| Crystal | Space group | Case | Theory | Remark | Result | experimental value |
|---|---|---|---|---|---|---|
| CoAs(010) surface | Pnma | film thickness 5.1 Å | PBEsol | - | density of states within about 0.4 eV of the Fermi energy 0.930 states/eV per atom | - |
| Cu$_{2}$SnBi | P$\bar{6}$m2 | substitutional As impurity at the Sn site, 1 out of 8 | PBE | - | density of states within about 0.4 eV of the Fermi energy 0.394 states/eV per atom | - |
| Hf$_{2}$Au | I4/mmm | neutral missing Hf atom, 27-atom simulation cell, -0.75% equibiaxial strain parallel to (001) | PBE | - | density of states within about 0.4 eV of the Fermi energy 0.634 states/eV per atom | - |
| FeCo | Pm-3m | - | PBEsol | doubtful | density of states within about 0.4 eV of the Fermi energy 0.739 states/eV per atom; spin polarisation of the electronic states near the Fermi level -56.85 % | - |
| CoAl | P2$_{1}$3 | substitutional Si impurity at the Al site, with 25% silicon | r2SCAN | - | density of states within about 0.4 eV of the Fermi energy 0.733 states/eV per atom | - |
| Ti3Nb3Al2C4 | P-3m1 | Sc substituting for Nb (3-fold site), 16.7% Sc | LDA | - | density of states within about 0.4 eV of the Fermi energy 0.328 states/eV per atom | - |
| MoGeSi | I4mm | - | PBEsol | - | density of states within about 0.4 eV of the Fermi energy 0.178 states/eV per atom | - |
| Nb$_{2}$MoN$_{3}$ | P$\bar{6}$m2 | neutral antisite Nb on the Mo sublattice, periodic cell with 24 atoms | LDA | - | density of states within about 0.4 eV of the Fermi energy 0.239 states/eV per atom | - |
| YGa$_{2}$ | P6/mmm | neutral missing Y atom, periodic cell with 24 atoms | PBEsol | - | density of states within about 0.4 eV of the Fermi energy 0.491 states/eV per atom | - |
| face-centered cubic Ac | - | Cs substitutional, with 12.5% cesium | PBEsol | - | density of states within about 0.4 eV of the Fermi energy 1.536 states/eV per atom | - |
| Hf$_{2}$ZrCN$_{2}$ | P3m1 | - | r2SCAN+SOC | - | density of states within about 0.4 eV of the Fermi energy 0.272 states/eV per atom | - |
| TaNbC2 | P-6m2 | neutral Nb-on-Ta antisite, 36-atom cell | PBE | - | density of states within about 0.4 eV of the Fermi energy 0.758 states/eV per atom | - |
| TiNbW2Al12 | Fmmm | - | PBE | - | density of states within about 0.4 eV of the Fermi energy 0.309 states/eV per atom | - |
| GaAl$_{5}$As$_{2}$P$_{4}$ | Cm | - | LDA | - | density of states within about 0.4 eV of the Fermi energy 0.233 states/eV per atom | - |
| NbMoCo$_{4}$ | F$\bar{4}$3m | - | PBEsol | - | density of states within about 0.4 eV of the Fermi energy 1.701 states/eV per atom | - |
| TiTaNi4 | F-43m | Zr substituting for Ti, 1 in 4 | PBE | - | density of states within about 0.4 eV of the Fermi energy 1.251 states/eV per atom; spin polarisation of the electronic states near the Fermi level 7.78 % | - |
| TaMoS$_{2}$Se$_{2}$ | P3m1 | - | LDA | doubtful | density of states within about 0.4 eV of the Fermi energy 0.357 states/eV per atom | - |
| MnNi2In | Fm-3m | - | PBEsol | - | density of states within about 0.4 eV of the Fermi energy 0.700 states/eV per atom; spin polarisation of the electronic states near the Fermi level -28.42 %; maximum site-projected spin moment 3.578 μ_B | ordered moment 3.7 μB (for Mn, 15 K, XMCD) |
| ordered Ta$_{0.375}$Nb$_{0.625}$N | Pm | neutral missing N atom (site 3 of 4), periodic cell with 32 atoms | r2SCAN | - | density of states within about 0.4 eV of the Fermi energy 0.231 states/eV per atom | - |
| Hf3CN2 | P6322 | Se substituting for N (site 1 of 2), 8.33% Se | PBEsol | - | density of states within about 0.4 eV of the Fermi energy 0.266 states/eV per atom | - |
| GeSi$_{14}$C | P3m1 | neutral missing Si atom (site 2 of 14), periodic cell with 48 atoms | PBEsol | - | density of states within about 0.4 eV of the Fermi energy 0.137 states/eV per atom | - |
| GeSi$_{3}$C$_{3}$Sn | P3m1 | - | PBE+D3(BJ) | - | density of states within about 0.4 eV of the Fermi energy 0.111 states/eV per atom | - |
| Li$_{6}$CdTl$_{5}$ | P3m1 | substitutional Al impurity at the Li site (site 6 of 6), with 4.17% aluminum | WC | - | density of states within about 0.4 eV of the Fermi energy 0.342 states/eV per atom | - |
| Sn2GeSi | Pmm2 | - | r2SCAN+SOC | - | density of states within about 0.4 eV of the Fermi energy 0.061 states/eV per atom | - |